| Crystal | Space group | System | Functional | Mean atomic volume [Å3/atom] | measured |
|---|---|---|---|---|---|
| ScAlO3 | R3c, #161 | +2.4% [11-20] uniaxial strain | MACE-MPA-0 (machine-learned potential) | 10.1 | unstrained ScAlO3 (Pnma): volume = 9.30 Å³/atom (diffraction) |